First-principles data

CH$_{6}$MnN$_{10}$ in P2$_{1}$/c, monoclinic by r2SCAN+rVV10 → mean Mn Bader volume 9.6 Å^3, mean C Bader volume 9.8 Å^3, mean N Bader volume 14.1 Å^3, mean H Bader volume 4.6 Å^3
C$_{16}$H$_{14}$O$_{7}$ in P-1, triclinic by r2SCAN+rVV10 → mean net atomic charge of C from Bader analysis 0.45 e, mean net atomic charge of H from Bader analysis 0.08 e, mean net atomic charge of O from Bader analysis -1.18 e
TaCr3Ga2C2 in P3m1 by r2SCAN → absorptive part ε$_{2}$ of the interband dielectric function averaged from 800 to 2500 nm 35
SmCr$_{2}$Si$_{2}$ in I4/mmm, tetragonal by r2SCAN → small-sphere absorption in water over the 400–700 nm range 12 μm²/μm³, small-sphere absorption in water over the 700–1350 nm range 5.3 μm²/μm³
La2Rh3GaGe4 in P-4m2 by r2SCAN → lanthanum electric field gradient (V$_{zz}$) 4.81 ×10²¹ V/m², lanthanum electric field gradient (EFG) asymmetry parameter 0.88, La quadrupolar coupling constant C$_{Q}$ (absolute value) 23.9 MHz, highest zero-field quadrupole resonance frequency of the La nuclei 4.70 MHz, gallium electric field gradient (V$_{zz}$) -4.70 ×10²¹ V/m², gallium electric field gradient (EFG) asymmetry parameter 0.00
Al2AmTe4 in P4/nbm by HSE06 → theoretical energy band gap 1.10 eV
BaMgSiSe$_{4}$ in P2$_{1}$/m, monoclinic by r2SCAN+rVV10 → theoretical energy band gap 2.01 eV
BaSr$_{2}$Al$_{9}$ in R-3m, rhombohedral by r2SCAN → lightness (L*) 84, a* (CIELAB colour) 1, b* -1, colour coordinate C* (CIELAB) 1
MnFeNi$_{14}$ in P4/mmm, tetragonal by r2SCAN → Mn 3d PDOS at E$_{F}$ (states/eV/Mn atom) 0.26, Fe 3d PDOS at E$_{F}$ (states/eV/Fe atom) 0.34, Ni 3d PDOS at E$_{F}$ (states/eV/Ni atom) 1.05
RbHSeO$_{4}$ in P1, triclinic by r2SCAN → elastic shear modulus 10.3 GPa, Young modulus 26.3 GPa, ν 0.28, ρ 3.39 g cm⁻³, modulus of hydrostatic compression 19.6 GPa, universal anisotropy index A^U 1.4 [experiment: density = 3.38 g/cm³ (III, triclinic, 298 K, X-ray)]
Ba$_{5}$SiO$_{4}$Cl$_{6}$ in C2/c, monoclinic by r2SCAN → cell volume per atom 25.0 Å³ per atom [experiment: volume = 24.78 Å³/atom (diffraction)]
Li$_{2}$PbNpO$_{6}$ in R3, rhombohedral by r2SCAN → net magnetization 0.00 μB/atom